Calculated properties

Crystal, Space group, System, Theory, Remark, Result, experiment
γ-TiAl, P4/mmm, +1.5% (001) biaxial strain, GGA-PBE, -, "near-Fermi-level density of states (DOS, window half-width ≈ 0.2 eV) 0.930 states/eV per atom; mean magnitude of the group velocity on the Fermi surface 3.630 10⁵ m/s; directionally averaged bare plasma frequency 4.732 eV; in-plane Drude plasma frequency 4.893 eV; c-axis Drude plasma frequency 4.393 eV; direction-averaged ρλ 9.040 10⁻¹⁶ Ω m²", -
beta-NaN3, -, +1.6% (0001) biaxial strain, r²SCAN+rVV10, -, calculated direct band gap 4.888 eV, -
Li2CuP, P63/mmc, -, rSCAN, -, "near-Fermi-level density of states (DOS, window half-width ≈ 0.2 eV) 0.083 states/eV per atom", -
In2AlP2Sb, I-4m2, -, PET-MAD-S 1.6 (machine-learned potential), -, bulk modulus 61 GPa, -
rocksalt SrSe, Fm-3m, -1.2% (001) biaxial strain, GGA-PBEsol, -, density ρ 4.737 g/cc; mean nearest-neighbour distance 3.063 Å; distance from selenium to the closest atom in its first coordination shell 3.063 Å; longest Se bond length in the first coordination shell 3.111 Å; strain perpendicular to the (001) plane 0.337 %, "unstrained SrSe (rock-salt, Fm-3m): density = 4.53 g/cm³ (calculated density)"
ZrSiC2, P3m1, -, TASK, doubtful, reciprocal of the direction-averaged inverse hole effective mass 0.361 m_0, -
Cu3Au-type PtCu3, -, under 6 GPa pressure, PET-OMAD-S (machine-learned potential), -, cell volume per atom 12 Å³ per atom, -
AlB2-type ZrB2, -, -1% (10-10) biaxial strain, r2SCAN meta-GGA, -, cell volume per atom 10 Å³ per atom, unstrained ZrB2 (P6/mmm): volume = 10.18 Å³/atom (diffraction)
Ca3NSb, Pm-3m, -, MS2, doubtful: it includes the strain energy of another functional's geometry, E_f -1.1 eV atom⁻¹, -
In3Sn, I4/mmm, -, GGA-PBE, doubtful: it includes the strain energy of another functional's geometry, E_f 0.0 eV atom⁻¹, -
fluorite-type NbH2, Fm-3m, -2.4% uniaxial strain along [001], r2SCAN meta-GGA, -, cell volume per atom 8 Å³ per atom, unstrained NbH2 (Fm-3m): volume = 7.92 Å³/atom (diffraction)
zinc-blende InP, F-43m, at 4 GPa, PET-OMAD-S (machine-learned potential), -, Voigt–Reuss–Hill shear modulus 29.84 GPa; VRH Young's modulus 80.01 GPa; C11 107.8 GPa; C12 71.49 GPa; C44 41.63 GPa; Poisson's ratio (Hill) 0.341, "InP (F-43m) at ambient pressure: shear modulus = 34 GPa, Young's modulus = 86 GPa, C11 = 101 GPa, C12 = 56.1 GPa, C44 = 45.6 GPa (298 K), Poisson's ratio = 0.36"
pyrite-type RuSe2, -, under 6 GPa pressure, GGA-PBEsol, -, cell volume per atom 17 Å³ per atom, RuSe2 (Pa-3) at ambient pressure: volume = 17.42 Å³/atom (diffraction)
Nb7Au, Im-3m, -, rSCAN, -, calculated band gap 0.0 eV, -
RhAgCu2, P3m1, -, GGA-PBEsol, -, "near-Fermi-level density of states (DOS, window half-width ≈ 0.2 eV) 0.736 states/eV per atom; mean magnitude of the group velocity on the Fermi surface 4.295 10⁵ m/s; Voigt–Reuss–Hill shear modulus 60.82 GPa; VRH Young's modulus 163.7 GPa; C11 285.6 GPa; C12 151.8 GPa", -
Rb3VO8, I-42m, -, PBEsol+U, doubtful, reciprocal of the direction-averaged inverse hole effective mass 4.000 m_0, -
KLi2Sb, Fm-3m, -, WC, -, CBM effective mass 0.47 m_0, -
Al2NP, R3m, -, DFT-LDA, -, lowest zone-centre optic mode frequency (negative when imaginary) 150.0 cm-1, -
rocksalt TiC, Fm-3m, -, vdW-DF-C09, -, E_f -1.0 eV atom⁻¹, "formation enthalpy = -184.1 kJ/mol, or -0.954 eV/atom (298.15 K, oxygen bomb calorimetry)"
Li3Sb, Fm-3m, -, SevenNet-l3i5 (machine-learned potential), -, cell volume per atom 18 Å³ per atom, volume = 17.75 Å³/atom (diffraction)
Ti2Li, P63/mmc, -, PET-OMat-S (machine-learned potential), -, bulk modulus 74 GPa, -
HfZr2C3, I4/mmm, keeping the HfTa2C3 lattice, r2SCAN meta-GGA, -, ρ0 × λ (∥ c) 31.53 10⁻¹⁶ Ω m², -
Cs2AuSbCl6, Fm-3m, -, HSE06 hybrid DFT, -, calculated band gap 1.0 eV, -
zincblende BeTe, -, under 2 GPa pressure, GFN1-xTB (tight binding), -, cell volume per atom 21 Å³ per atom, -